Computed values

Q: What does DFT (PBEsol) give for InGa5Sb6 (space group P31m)?
A: The elastic constant C$_{44}$ is 22.67 GPa, the Hill-averaged Poisson ratio is 0.263, the H$_{V}$ (empirical estimate) is 4.190 GPa, the isotropic aggregate V$_{P}$ is 3.921 km/s, the transverse elastic wave velocity in the polycrystal is 2.224 km/s and the θ$_{D}$ from elastic constants is 238.4 K.

Task: estimate the PET-OMat-S (machine-learned potential) result for Ga2BP3 (space group I-4m2).
Answer: elastic constant C$_{44}$ 75.60 GPa, Hill-averaged Poisson ratio 0.235, H$_{V}$ (empirical estimate) 9.597 GPa, isotropic aggregate V$_{P}$ 6.902 km/s, transverse elastic wave velocity in the polycrystal 4.063 km/s and θ$_{D}$ from elastic constants 516.6 K

Q: What does PET-OMAD-S (machine-learned potential) give for Al$_{4}$Ba (space group No. 139)?
A: The elastic constant C$_{44}$ is 23.22 GPa, the Hill-averaged Poisson ratio is 0.280, the isotropic aggregate V$_{P}$ is 4.873 km/s, the transverse elastic wave velocity in the polycrystal is 2.693 km/s and the θ$_{D}$ from elastic constants is 314.4 K.

Q: What does MACE-MPA-0 (machine-learned potential) give for ZrZnCu$_{2}$Se$_{4}$ (space group No. 121)?
A: The elastic constant C$_{44}$ is 8.41 GPa, the Hill-averaged Poisson ratio is 0.419, the isotropic aggregate V$_{P}$ is 3.634 km/s, the transverse elastic wave velocity in the polycrystal is 1.357 km/s and the θ$_{D}$ from elastic constants is 159.2 K.

Q: What does PET-OMat-S (machine-learned potential) give for ordered ZnS$_{0.25}$Se$_{0.5}$Te$_{0.25}$ (space group No. 160)?
A: The elastic constant C$_{44}$ is 22.26 GPa, the Hill-averaged Poisson ratio is 0.292, the isotropic aggregate V$_{P}$ is 4.199 km/s, the transverse elastic wave velocity in the polycrystal is 2.274 km/s and the θ$_{D}$ from elastic constants is 261.3 K.

Task: estimate the PET-MAD-S 1.6+D3(BJ) (machine-learned potential) result for RhRbS$_{2}$ (space group No. 160).
Answer: elastic constant C$_{44}$ 35.70 GPa, Hill-averaged Poisson ratio 0.275, isotropic aggregate V$_{P}$ 4.916 km/s, transverse elastic wave velocity in the polycrystal 2.741 km/s and θ$_{D}$ from elastic constants 330.3 K

Q: What does PET-OMAD-S (machine-learned potential) give for Sn2GeSi (space group P-4m2)?
A: The elastic constant C$_{44}$ is 35.50 GPa, the Hill-averaged Poisson ratio is 0.282, the H$_{V}$ (empirical estimate) is 4.152 GPa, the isotropic aggregate V$_{P}$ is 4.231 km/s, the transverse elastic wave velocity in the polycrystal is 2.330 km/s and the θ$_{D}$ from elastic constants is 255.5 K.

Task: estimate the PET-OMAD-S (machine-learned potential) result for Cs2SnCl4I2 (space group I4/mmm).
Answer: elastic constant C$_{44}$ 6.78 GPa, maximum zone-centre vibrational frequency of the computational cell 276.8 cm^-1, Hill-averaged Poisson ratio 0.264, isotropic aggregate V$_{P}$ 2.074 km/s, transverse elastic wave velocity in the polycrystal 1.174 km/s and θ$_{D}$ from elastic constants 118.9 K

Task: estimate the PET-OMAD-S (machine-learned potential) result for Ga$_{2}$PdCuTi$_{2}$ (space group No. 187).
Answer: elastic constant C$_{44}$ 40.29 GPa, Hill-averaged Poisson ratio 0.321, isotropic aggregate V$_{P}$ 5.134 km/s, transverse elastic wave velocity in the polycrystal 2.634 km/s and θ$_{D}$ from elastic constants 360.5 K

Q: What does PET-OMat-S (machine-learned potential) give for ZrPdGa (space group P-6m2)?
A: The elastic constant C$_{44}$ is 40.96 GPa, the Hill-averaged Poisson ratio is 0.337, the isotropic aggregate V$_{P}$ is 4.527 km/s, the transverse elastic wave velocity in the polycrystal is 2.245 km/s and the θ$_{D}$ from elastic constants is 288.9 K.

Task: estimate the PET-OMAD-S (machine-learned potential) result for V4AlC2P (space group P-6m2).
Answer: elastic constant C$_{44}$ 161.6 GPa, Hill-averaged Poisson ratio 0.236, isotropic aggregate V$_{P}$ 8.126 km/s, transverse elastic wave velocity in the polycrystal 4.774 km/s and θ$_{D}$ from elastic constants 702.9 K

Q: What does DFT (r2SCAN) give for IrNiMg$_{2}$ (space group No. 225)?
A: The elastic constant C$_{44}$ is 94.88 GPa, the Hill-averaged Poisson ratio is 0.288, the isotropic aggregate V$_{P}$ is 4.943 km/s, the transverse elastic wave velocity in the polycrystal is 2.696 km/s and the θ$_{D}$ from elastic constants is 369.7 K.

Q: What does MACE-MPA-0 (machine-learned potential) give for BiPbPtO$_{6}$ (space group No. 149)?
A: The elastic constant C$_{44}$ is 33.58 GPa, the Hill-averaged Poisson ratio is 0.234, the isotropic aggregate V$_{P}$ is 3.270 km/s, the transverse elastic wave velocity in the polycrystal is 1.928 km/s and the θ$_{D}$ from elastic constants is 258.3 K.

Q: What does SevenNet-0 (machine-learned potential) give for BiZn$_{2}$SbO$_{6}$ (space group No. 148)?
A: The elastic constant C$_{44}$ is 44.60 GPa, the Hill-averaged Poisson ratio is 0.351, the isotropic aggregate V$_{P}$ is 5.206 km/s, the transverse elastic wave velocity in the polycrystal is 2.497 km/s and the θ$_{D}$ from elastic constants is 351.0 K.

Task: estimate the MACE-MPA-0 (machine-learned potential) result for Sn$_{3}$Ge$_{8}$C (space group No. 156).
Answer: elastic constant C$_{44}$ 21.57 GPa, Hill-averaged Poisson ratio 0.311, H$_{V}$ (empirical estimate) 3.707 GPa, isotropic aggregate V$_{P}$ 4.077 km/s, transverse elastic wave velocity in the polycrystal 2.137 km/s and θ$_{D}$ from elastic constants 245.2 K

Q: What does PET-OMat-S (machine-learned potential) give for AlSc$_{2}$Bi$_{2}$N$_{5}$ (space group No. 160)?
A: The elastic constant C$_{44}$ is 88.68 GPa, the Hill-averaged Poisson ratio is 0.283, the isotropic aggregate V$_{P}$ is 5.649 km/s, the transverse elastic wave velocity in the polycrystal is 3.109 km/s and the θ$_{D}$ from elastic constants is 439.0 K.

Task: estimate the rigid-ion Morse (force field) result for Sn$_{2}$AlCuO$_{6}$ (space group No. 146).
Answer: elastic constant C$_{44}$ 52.48 GPa, Hill-averaged Poisson ratio 0.318, isotropic aggregate V$_{P}$ 6.112 km/s, transverse elastic wave velocity in the polycrystal 3.158 km/s and θ$_{D}$ from elastic constants 482.9 K

Q: What does PET-OMAD-S (machine-learned potential) give for NbTa$_{2}$Ge$_{2}$ (space group No. 127)?
A: The elastic constant C$_{44}$ is 108.4 GPa, the Hill-averaged Poisson ratio is 0.291, the isotropic aggregate V$_{P}$ is 4.971 km/s, the transverse elastic wave velocity in the polycrystal is 2.697 km/s and the θ$_{D}$ from elastic constants is 353.5 K.

Task: estimate the SevenNet-l3i5+D3(BJ) (machine-learned potential) result for AlLuCO (space group No. 166).
Answer: elastic constant C$_{44}$ 101.9 GPa, Hill-averaged Poisson ratio 0.259, isotropic aggregate V$_{P}$ 6.496 km/s, transverse elastic wave velocity in the polycrystal 3.703 km/s and θ$_{D}$ from elastic constants 528.0 K

Task: estimate the PET-OMAD-S (machine-learned potential) result for Y$_{2}$Sc$_{2}$CSn$_{2}$ (space group No. 139).
Answer: elastic constant C$_{44}$ 31.91 GPa, Hill-averaged Poisson ratio 0.226, isotropic aggregate V$_{P}$ 5.054 km/s, transverse elastic wave velocity in the polycrystal 3.008 km/s and θ$_{D}$ from elastic constants 351.8 K

Q: What does PET-OMAD-S (machine-learned potential) give for Ga$_{2}$InTi$_{3}$ (space group No. 123)?
A: The elastic constant C$_{44}$ is 88.16 GPa, the Hill-averaged Poisson ratio is 0.289, the isotropic aggregate V$_{P}$ is 5.237 km/s, the transverse elastic wave velocity in the polycrystal is 2.855 km/s and the θ$_{D}$ from elastic constants is 374.3 K.

Task: estimate the PET-MAD-S 1.6 (machine-learned potential) result for GeSi5C5Sn (space group P3m1).
Answer: elastic constant C$_{44}$ 94.75 GPa, Hill-averaged Poisson ratio 0.242, H$_{V}$ (empirical estimate) 15.91 GPa, isotropic aggregate V$_{P}$ 8.503 km/s, transverse elastic wave velocity in the polycrystal 4.958 km/s and θ$_{D}$ from elastic constants 702.7 K

Task: estimate the DFT (PBEsol) result for InKSi (space group No. 187).
Answer: elastic constant C$_{44}$ 9.09 GPa, Hill-averaged Poisson ratio 0.232, isotropic aggregate V$_{P}$ 4.068 km/s, transverse elastic wave velocity in the polycrystal 2.403 km/s and θ$_{D}$ from elastic constants 252.7 K

In experiments on Cu2ZnGeSe4 (I-42m), the Debye temperature is 260 K (polycrystal, from elastic constants, from ultrasonic pulse-echo speeds of sound).
Task: estimate the PET-OMat-S (machine-learned potential) result for kesterite-type CZGeSe.
Answer: elastic constant C$_{44}$ 38.02 GPa, Hill-averaged Poisson ratio 0.301, isotropic aggregate V$_{P}$ 4.279 km/s, transverse elastic wave velocity in the polycrystal 2.282 km/s and θ$_{D}$ from elastic constants 268.7 K